DFT results

Formula & Symmetry & Case & Method & Remark & Result & experiment \\
\hline
YNi$_3$Zn$_2$ & No. 191 & - & HSE06 hybrid DFT & without LO-TO splitting & top optical phonon 293 cm-1 & - \\
MnOs2Al3 & Cmmm & - & MS1 & - & net moment 0.00 μB/atom & - \\
HfSSe & No. 156 & under 8 GPa pressure & optB88-vdW & doubtful: the gap is so narrow that the bands may be crossed or inverted & theoretical band gap 0.12 eV & - \\
PbCO2Cl & C2/m & +1% biaxial strain in the (010) plane & DFT (PBEsol) & - & volume 16.3 Å³/atom & - \\
In$_2$P$_2$S$_2$Te$_5$Se & No. 1 & uniaxial [010] strain of -0.5% & r2SCAN meta-GGA & - & energy relative to the unstrained cell 0.066 meV/atom; uniaxial stress, positive in tension -0.133 GPa & - \\
Rb$_2$CdF$_2$Br$_2$ & No. 139 & - & DFT (PBEsol) & without LO-TO splitting & top optical phonon 264 cm-1 & - \\
InGa2AlSb4 & C2/m & - & DFT-LDA & doubtful: it includes the strain energy of another functional's geometry & energy of formation 0.05 eV/atom & - \\
LiHTe & Ama2 & - & r²SCAN+D4 & - & energy of formation -0.49 eV/atom & - \\
Y$_2$Au$_2$Ga & No. 65 & - & r2SCAN meta-GGA & - & volume 22.2 Å³/atom & - \\
NaCl-type NaBr & - & under 1.5 GPa pressure & GW (G0W0@PBEsol) & - & theoretical band gap 6.87 eV & NaBr (Fm-3m) at ambient pressure: band gap = 7.1 eV \\
Cu$_2$HgTiSSe$_3$ & No. 8 & +1.5% [001]/[010] shear strain & r2SCAN meta-GGA & without LO-TO splitting & top optical phonon 391 cm-1 & - \\
Zr2SiGe & Pmn21 & - & PET-MAD-S 1.6 (machine-learned potential) & - & transverse speed of sound in a polycrystal 3.469 km/s; elastic Debye temperature 434.9 K & - \\
Mg$_3$Hg$_3$Se$_5$Te & No. 156 & - & LAK & doubtful: it includes the strain energy of another functional's geometry & energy of formation -0.69 eV/atom & - \\
β-MoGe$_2$ & - & - & LDA (VWN) & - & density of states within about 0.2 eV of the Fermi level 0.250 states/eV per atom; mean Fermi velocity 3.862 10⁵ m/s & - \\
Ba$_2$InAlO$_5$ & No. 74 & - & r2SCAN meta-GGA & - & mean electronic relative permittivity 3.769; long-wavelength refractive index (mean over directions) 1.941 & - \\
SrAg$_2$GaGe & No. 107 & - & r2SCAN meta-GGA & - & lattice constant a 4.533 Å; lattice constant c 10.52 Å; density 6.850 g/cm³; mean distance to the nearest neighbour 2.740 Å & - \\